Calculated properties

HSE06@PBE gives a 2D form of ZrS2 (on the lattice of SnS2) a calculated band gap of 2.25 eV. CHGNet 0.3.0 (machine-learned potential) gives BaNi2Sb2O8 (space group R3, #146) a shear modulus (Hill average) of 15.24 GPa, a Young's modulus (Hill average) of 38.59 GPa, a Poisson's ratio (Hill average) of 0.266, a longitudinal speed of sound in a polycrystal of 2.999 km/s, a transverse speed of sound in a polycrystal of 1.694 km/s and an elastic Debye temperature of 227.2 K. PBE gives In2GaAlP4 (space group P3m1, #156) a hole mass (harmonic mean over directions) of 0.230 m_e. PET-MAD-S 1.6 (machine-learned potential) gives ScV2N2I (space group P-6m2, #187) a volume of 14.1 Å³/atom. PBE gives Pb3HfTi2O9 (space group P4mm, #99) a calculated smallest direct gap of 2.693 eV. rev-vdW-DF2 gives a 2D form of PbO (+2% uniaxial strain along a shortest lattice vector) an electron affinity of 2.17 eV. WC predicts that WMo (space group Cmmm, #65) (-3.6% biaxial strain in the (001) plane) (remark: without LO-TO splitting) has a highest zone-center phonon frequency of 252 cm-1. PBEsol gives α-HGaO2 (+1.5% uniaxial strain along [010]) a lattice constant a of 9.747 Å, a lattice constant b of 3.020 Å, a lattice constant c of 4.463 Å, a density of 5.193 g/cm³, a mean distance to the nearest neighbour of 1.389 Å and a shortest distance from H to its first shell of neighbours of 1.041 Å. In experiments on HGaO2 (Pnma), a = 9.782, b = 2.971, c = 4.519 Å (303 K, diffraction, on the paper's own axes). In experiments on unstrained HGaO2 (orthorhombic, Pnma), the density is 5.2 g/cm³. PBEsol predicts that a 2D form of ZrSeTe has a mean distance to the nearest neighbour of 2.735 Å, a height between the outermost atoms of 3.389 Å, a lattice constant a of 3.798 Å and a mean distance from the Zr site to its 6 nearest neighbours of 2.776 Å. PBE gives Ag2S (space group Cmcm, #63) (+2.4% biaxial strain in the (100) plane) a volume of 21.7 Å³/atom. Measurements on unstrained Ag2S (P21/c) find a volume of 18.93 Å³/atom (diffraction). PBE gives Be3CuO4 (space group Amm2, #38) a volume of 8.5 Å³/atom. MACE-MPA-0 (machine-learned potential) gives YScIn2N4 (space group P2/m, #10) a bulk modulus of 142 GPa. PBE gives InGaP2 (space group P3m1, #156) (+1.6% biaxial strain in the (0001) plane) a calculated band gap of 0.57 eV. Measurements on InGaP2 (phase not stated) find a band gap of 1.83 eV (p-type layer in tandem cell). PET-OMat-S (machine-learned potential) gives Ba3Ti3O8 (space group C2/m) (+2% uniaxial strain along [100]) an energy relative to the unstrained cell of 3.113 meV/atom and a uniaxial stress, positive in tension of 3.429 GPa. r2SCAN gives Sn5Se2Te3 (space group R-3m) (+2.4% uniaxial strain along [0001]) a volume of 30.4 Å³/atom. PET-OMAD-S (machine-learned potential) gives Cu2HgBr4 (space group I-42m, #121) a formation energy of -0.44 eV/atom.